{"compound": "Re(NH3)2O(OH)2·2H2O", "space_group": "P21/c", "method": "derived from the RPA on the spins' coupling (on r2SCAN+U's orbitals)", "E_FM − E_AFM for the lowest antiparallel configuration (RPA) [meV per magnetic atom]": 578}
{"compound": "Cu5FeSc4Al2O13", "space_group": "P-6m2", "method": "r2SCAN+U", "incompressibility [GPa]": 164}
{"compound": "AlSnTaO₆", "space_group": "P2₁2₁2", "method": "r2SCAN+rVV10", "calculated band gap [eV]": 2.66}
{"compound": "Cr3Si-type Mo₃Si", "method": "r2SCAN meta-GGA", "formation energy per atom [eV/atom]": -0.33, "observed": "formation enthalpy -116.4 kJ/mol (298 K, Knudsen effusion)"}
{"compound": "ZrCo₂Ag", "space_group": "P1̄", "method": "r2SCAN meta-GGA", "mass density [g/cm³]": 8.84, "decomposition energy ΔE_d (compound minus competing phases) [meV/atom]": 65, "crystal binding energy relative to isolated atoms [eV/atom]": 4.62, "total density of states (TDOS) at E_F [per eV per atom]": 0.55}
{"compound": "TiCrB₃", "space_group": "Cmcm", "system": "spin-unpolarized", "method": "r2SCAN meta-GGA", "incompressibility [GPa]": 283}
{"compound": "La2SiOSe4", "space_group": "P21", "system": "no spin", "method": "r2SCAN+rVV10", "mass density [g/cm³]": 5.48, "crystal binding energy relative to isolated atoms [eV/atom]": 5.46}
{"compound": "Mn5CrO6", "space_group": "P42/mmc", "method": "r2SCAN+U", "formation energy per atom [eV/atom]": -1.93}
{"compound": "Au₂MoO₄(CO₂)", "space_group": "P4₂/nnm", "method": "r2SCAN+rVV10", "atomic volume [Å³ per atom]": 22.2}
{"compound": "Sb₂SiTe₅", "space_group": "P1̄", "method": "r2SCAN+rVV10", "atomic volume [Å³ per atom]": 32.6}
{"compound": "Hg₂CdSeS₂", "space_group": "Cmc2₁", "method": "r2SCAN+rVV10", "atomic volume [Å³ per atom]": 26.5}
{"compound": "half-Heusler MnNiSb", "space_group": "F-43m", "system": "reaction: uptake_N2", "method": "the RPA on a reaction (on r2SCAN's orbitals)", "RPA energy released on N₂ uptake [eV per molecule]": 0.68}
{"compound": "Co₅SiB₂", "space_group": "I4/mcm", "system": "(211) face", "method": "r2SCAN meta-GGA", "surface energy per unit area [J/m²]": 2.52}
{"compound": "ZnSi2Bi2", "space_group": "P-1", "method": "r2SCAN+rVV10", "atomic volume [Å³ per atom]": 25.3}
{"compound": "Zn₂BeTe₃", "space_group": "P3₁", "method": "r2SCAN+rVV10", "calculated band gap [eV]": 2.35}
{"compound": "AgZn2InSe4", "space_group": "P-3m1", "method": "HSEsol", "calculated lowest direct bandgap [eV]": 0.30, "mass density [g/cm³]": 5.99, "decomposition energy ΔE_d (compound minus competing phases) [meV/atom]": 53}
{"compound": "BaLa₅Ir₃", "space_group": "P2₁/m", "method": "r2SCAN meta-GGA", "remark": "the magnetic order is undecided", "magnetic moment [μB per atom]": 0.03}
{"compound": "NiSbO(PO₄)", "space_group": "P2₁/c", "method": "r2SCAN+U+rVV10", "atomic volume [Å³ per atom]": 12.4}
{"compound": "BiI₂F", "space_group": "P3̄m1", "system": "(112̄2) face", "method": "r2SCAN+rVV10", "surface energy per unit area [J/m²]": 0.27}
{"compound": "AgMoPO₄F₂", "space_group": "P1̄", "method": "r2SCAN+rVV10", "formation energy per atom [eV/atom]": -2.12}
{"compound": "Cd₁₃Br₂₄", "space_group": "P3̄", "method": "HSE06 hybrid DFT", "calculated lowest direct bandgap [eV]": 1.27}
{"compound": "alpha-B₂O₃", "method": "derived from diffusion Monte Carlo on cohesion (with LDA's fixed nodes) and from the RPA on formation and cohesion (on r2SCAN's orbitals)", "cohesive-energy deficit in the random-phase approximation (RPA) [eV/atom]": 0.41}
{"compound": "Cu2V6O15", "space_group": "C2/m", "method": "r2SCAN meta-GGA", "atomic volume [Å³ per atom]": 11.5}
{"compound": "HfVPd₆", "space_group": "Fm3̄m", "method": "r2SCAN meta-GGA", "incompressibility [GPa]": 184}
{"compound": "ScAlSiO₅", "space_group": "P1̄", "method": "r2SCAN meta-GGA", "atomic volume [Å³ per atom]": 10.3}
{"compound": "Ca₃Y₃Ni₄Al₆O₂₄", "space_group": "R3̄c", "method": "r2SCAN meta-GGA", "magnetic moment [μB per atom]": 0.03}
{"compound": "VFe", "space_group": "Fd3̄m", "method": "r2SCAN meta-GGA", "magnetic moment [μB per atom]": 0.49, "observed": "VFe (CuZn type, Pm-3m): saturation moment per atom 0.49 μB (0 K, ordered state)"}
{"compound": "Ni4PdPt", "space_group": "Pmm2", "method": "r2SCAN meta-GGA", "calculated band gap [eV]": 0.00}
{"compound": "YWB4", "space_group": "Cmmm", "method": "r2SCAN meta-GGA", "shear modulus of elasticity [GPa]": 203, "Young's modulus E [GPa]": 471}
{"compound": "Ba2MoO4", "space_group": "Pnma", "method": "r2SCAN meta-GGA", "highest magnetic moment on any atom [μB]": 0.74, "magnetization [T]": 0.00, "lowest energy among non-FM spin configurations, referenced to FM [meV per magnetic atom]": -14.4}
{"compound": "FeZn", "space_group": "P4/mmm", "system": "(101) face", "method": "r2SCAN meta-GGA", "work function φ [eV]": 4.71}
{"compound": "La₆Ni₂₃", "space_group": "Fm3̄m", "system": "double counting: fixed, bands: r2scan, kelvin: 600", "method": "r2SCAN+DMFT at 600 K with a fixed double counting", "share of the density of states projected onto magnetic ions at the poorer gap edge in dynamical mean-field theory (0 if there is no gap or a wide band sets it) [%]": 0.00}